Simulation summary

cubic GeTe in Fm-3m was studied in r2SCAN+rVV10, where its volume equals 26.3 Å³ per atom. In experiments on it, the volume is 27.16 Å³/atom (diffraction).
Within r2SCAN+rVV10, AgCsI₂ in #54 is found to have a volume of 41.9 Å³ per atom.
Sn₈Ni₁₇Mn₇ in #225 was studied in DFT (r2SCAN), where its volume equals 13.5 Å³ per atom.
Within hybrid DFT (HSE06), MgAl2O4 in Imma is found to have a volume of 9.4 Å³ per atom. Measurements on MgAl2O4 (Fd-3m) find a volume of 9.45 Å³/atom (diffraction).
Li2Mg30Zn8O39 in Cmmm was studied in DFT (r2SCAN), where its volume equals 9.5 Å³ per atom.
Mo₁₆RuMg₇O₅₆ in #1 was studied in hybrid DFT (HSE06), where its volume equals 16.2 Å³ per atom.
Within r2SCAN+rVV10, PtPdS₂ in #84 is found to have a volume of 17.1 Å³ per atom.
Ge₂Se₃S in #5 was studied in r2SCAN+rVV10, where its volume equals 26.1 Å³ per atom.
CeGeAsO₆ in #149 was studied in hybrid DFT (HSE06), where its volume equals 12.0 Å³ per atom.
Within r2SCANh, Pb8Ti15MoO40 in Cm is found to have a volume of 13.6 Å³ per atom.
MoIn₃₀ZnO₃₂ in #99 was studied in DFT (r2SCAN), where its volume equals 18.1 Å³ per atom.
HfTiO₄ (hafnium titanate) in #119 was studied in DFT (r2SCAN), where its volume equals 12.7 Å³ per atom.